Computed values

compound  symmetry  system  functional  remark  result  experiment
ordered In0.6Al0.4P0.8Sb0.2  No. 160  constrained to the In3Ga2P4Sb lattice  PET-OMat-S (machine-learned potential)  without LO-TO splitting  top zone-centre optical mode 416 1/cm  -
AuAsO4  No. 15  constrained to the AuPO4 lattice  HSE06  -  theoretical E_gap 3.79 eV  -
HgBaS2  No. 166  -  rMS-RPBEl  -  mean atomic volume 41.0 Å³ per atom  HgBaS2 (Pmc21): volume = 27.86 Å³/atom (296 K, diffraction)
AlAgZr  No. 107  -  PBEsol  -  Debye temperature (elastic) 356.8 K  -
PtSe2I6  No. 2  -  vdW-DF3-opt2  -  ΔHf -0.35 eV/atom  -
Ba2CdH6  Fm-3m  -  PBEsol+D3(BJ)  without LO-TO splitting  top zone-centre optical mode 1200 1/cm  -
Mg3Mn2HgS6  P3m1  -  PBEsol  not the ground state; without LO-TO splitting  top zone-centre optical mode 386 1/cm  -
Al2BaPo4  No. 97  -  r2SCAN  -  ΔHf -0.81 eV/atom  -
CuAuCaSi2  No. 119  -  PBEsol  -  mean atomic volume 17.1 Å³ per atom  -
NbRb2CsSe3Te  No. 8  uniaxially strained by +1% along [010]  AM05  -  mean atomic volume 40.5 Å³ per atom  -
Ni2LaP2  No. 139  constrained to the ZrNi2P2 lattice  PBEsol  -  frequency of the lowest Γ-point optical mode (negative values denote imaginary frequencies) 188.3 1/cm  -
Al4CuRu  No. 166  -  HSE06  -  theoretical E_gap 0.00 eV  -
Li2PtO3  C2/m  +1.5% uniaxial strain along [100]  r2SCAN  without LO-TO splitting  top zone-centre optical mode 605 1/cm  -
GaInAgMg  No. 8  -  HSE06  -  theoretical E_gap 0.00 eV  -
GeNb3C3Sn  No. 25  +0.5% equibiaxial strain in (001)  r2SCAN+rVV10  without LO-TO splitting  top zone-centre optical mode 662 1/cm  -
Mo2HfWS8  No. 187  -  HSE06+D3(BJ)  -  ΔHf -1.13 eV/atom  -
PtPdS4Cl4  No. 2  -  LDA  -  mean atomic volume 19.5 Å³ per atom  -
SrSnS2  P4/mmm  -  PBEsol  -  frequency of the lowest Γ-point optical mode (negative values denote imaginary frequencies) -104.4 1/cm  -
ordered ZrS0.5Se0.5Te  No. 6  -  HSE06+D3(BJ)  -  ΔHf -1.37 eV/atom  -
AgNiTe  No. 216  constrained to the NiCuTe lattice  r2SCAN  -  average DOS within approximately ±0.2 eV of the Fermi level 0.472 states/eV per atom; average vF 6.657 10⁵ m/s; maximum local spin moment 0.000 μ_B; direction-averaged Drude plasma frequency 5.899 eV; ⟨ρλ⟩ (orientational average) 9.825 10⁻¹⁶ Ω m²  -
RuSrBa2O6  No. 148  -  r2SCAN  not the ground state  elastic stiffness coefficient c44 -8.16 GPa; maximum local spin moment 1.222 μ_B  -
Ge2N2O  No. 36  -  r2SCAN  -  theoretical E_gap 3.39 eV  -
BiSc3Se6  Pm  -  rVV10  -  ΔHf -1.31 eV/atom  -
CaHN  No. 62  constrained to the SrHN lattice  r2SCAN  without LO-TO splitting  top zone-centre optical mode 3311 1/cm  -
SnIn3Ni2  No. 42  -  r2SCAN  doubtful  ΔE_mix vs. I4/mcm NiIn2 and I4/mcm NiSn2 -9.643 meV/atom  -
AgLi2F3  No. 71  -  DD-r2SCANH  -  theoretical E_gap 6.00 eV  -
ordered Sc0.5Al0.5N  No. 141  (001) biaxial strain, ε∥ = +1.5%, ε⊥ = 0  PBEsol  -  theoretical direct band gap 0.973 eV  -
CuPtMg4  No. 97  -  HSE06  -  theoretical E_gap 0.00 eV  -
ordered Cs0.5K0.5TlO  No. 8  -  PBEsol  -  electron effective mass 0.44 m_e  -
CoScC2  No. 129  -  PBEsol  -  300 K lattice-scattering resistivity in the basal plane 16.44 μΩ cm; phonon resistivity ρph parallel to c at T = 300 K 8.454 μΩ cm; electron-phonon interaction constant lambda 0.111; average distance an electron travels between collisions at 300 K 25.40 nm  -
ordered AlP0.6Sb0.4  No. 160  -  PBEsol  -  mean atomic volume 23.7 Å³ per atom  -
LaPt3Al2  P6/mmm  +2.25% shear strain between [0001] and [11-20]  PET-OMAD-S (machine-learned potential)  -  frequency of the lowest Γ-point optical mode (negative values denote imaginary frequencies) -36.22 1/cm  -